Simulation summary

hybrid DFT (HSE06) predicts that V₂NbGe₂ (space group #127) has a calculated band gap of 0.00 eV.

PET-OMat-S (machine-learned potential) gives Ni2AgCu5 (space group Pmm2) (-3% uniaxial strain along [100]) a volume of 12.1 Å³ per atom.

PET-OMat-S (machine-learned potential) gives VMnCo₄Ga₂ (space group #166) (R-3m order with 50% unlike pairs) an elastic Debye temperature of 449.2 K.

DFT (r2SCAN) predicts that Au₃In (space group #139) has a density of 15.90 g/cm³, a mean distance to the nearest neighbour of 2.945 Å, a lattice constant a of 4.165 Å, a lattice constant c of 8.497 Å and a mean distance from the In site to its 8 nearest neighbours of 2.960 Å.

SevenNet-0+D3(BJ) (machine-learned potential) predicts that Bi8Te3 (space group R-3m) has a lowest optical phonon at the zone centre (negative if imaginary) of 21.80 cm⁻¹.

DFT (r2SCAN) predicts that ReFeCoGe (space group F-43m) has a density of states within about 0.2 eV of the Fermi level of 0.406 states/eV per atom, a mean Fermi velocity of 3.322 10⁵ m/s, a spin polarisation near the Fermi level of 83.61 %, a shear modulus (Hill average) of 57.34 GPa, a Young's modulus (Hill average) of 159.7 GPa and an elastic constant C11 of 273.4 GPa.

PBEsol+DMFT gives Pt4Ni2Pd3 (space group Immm) a largest lasting moment of a d shell in the paramagnet of 0.572 μB, a largest instantaneous moment of a d shell of 1.059 μB and a mass enhancement of the quasiparticles of 1.594.

DFT (r2SCAN) predicts that Mn₂Co₄AlGe (space group #123) (+3% uniaxial strain along [001]) has a mean transverse strain of -0.966 %.

DD-RSH-CAM gives scheelite-type YVO₄ (-4.5% uniaxial strain along [001]) a calculated band gap of 5.69 eV. As measured, unstrained YVO4 (I41/amd) has a band gap of 3.5 eV (host of activated phosphor).

hybrid DFT (HSE06) predicts that CsY₅S₈ (space group #12) (-3.6% biaxial strain in the (001) plane) has a calculated band gap of 2.88 eV.

DFT (r2SCAN) gives zincblende InSb (space group #216) a volume of 35.3 Å³ per atom. In experiments on InSb (F-43m), the volume is 33.85 Å³/atom (diffraction).

MVS predicts that C₂₈H₃₂CdO₉ (space group #5) has a calculated band gap of 3.24 eV.